Calculated properties

| crystal | symmetry | case | functional | remark | result | experiment |
|---|---|---|---|---|---|---|
| Al7Mg4Na15O30Sn4 | C2 | substitutional F impurity at the O site (F_{O}) | a hydrogen-like model (on r²SCAN's band mass) | a hydrogen-like estimate | donor depth below Ec 0.08 eV; min(ET − EV, EC − ET) for the deepest defect level 0.08 eV | - |
| NiPt2 | Pnma | - | r2SCAN meta-GGA | - | net magnetization 0.54 μB per atom | - |
| HfNSc | P3m1 | - | r2SCAN meta-GGA | - | theoretical bandgap 0.00 eV | - |
| N11Nb4Ta8 | R-3m | (01-12) surface plane | r2SCAN meta-GGA | - | surface formation energy 2.97 J/m^2 | - |
| Cd2CuGaTe4 | I-42m | - | HSE06+D3 | - | net magnetization 0.00 μB per atom | - |
| Sr8Mn7VSe8O48 | P312 | - | r²SCAN+U | - | mass per unit volume 4.65 g/cm^3; formation energy ΔEcp relative to the most competing phases 88 meV per atom | - |
| Pd3TaTe | Amm2 | - | DFT (PBEsol) | - | G-modulus 45 GPa; Young's modulus (Y) 111 GPa | - |
| MgCd3Te4 | Pmn21 | - | r2SCAN meta-GGA | - | cell volume per atom 34.9 Å³/atom | - |
| NaTlSr3O4 | R-3m | - | r²SCAN+rVV10 | - | net magnetization 0.00 μB per atom | - |
| Ge24ReTa11 | C222 | - | r2SCAN meta-GGA | - | cell volume per atom 15.9 Å³/atom | - |
| Ti11Ge4N18 | C2/m | - | r2SCAN meta-GGA | - | ΔEf -1.28 eV atom⁻¹ | - |
| Cs2Pr6MgBr20 | Fm-3m | - | HSE06 hybrid DFT | 4f levels left out | theoretical bandgap 1.47 eV | - |
| GeSiTi2 | Pmn2_1 | (120) surface plane, slab: large | the study of adsorption in BEEF-vdW (on RPBE's structures) | - | BEEF-vdW ensemble uncertainty in the H adsorption energy 0.06 eV | - |
| Cs4F9NaO3SnW | P2_1/m | - | r2SCAN meta-GGA | - | net magnetization 0.00 μB per atom | - |
| hexagonal Li2O2 | P6_3/mmc | - | r2SCAN meta-GGA | - | bulk elastic modulus 81 GPa | bulk modulus = 94.77 GPa (powder, synchrotron XRD in a diamond anvil cell to 57 GPa) |
| GdHf3O24TaTi7 | Pm | - | r2SCAN meta-GGA | - | ΔEf -3.45 eV atom⁻¹ | - |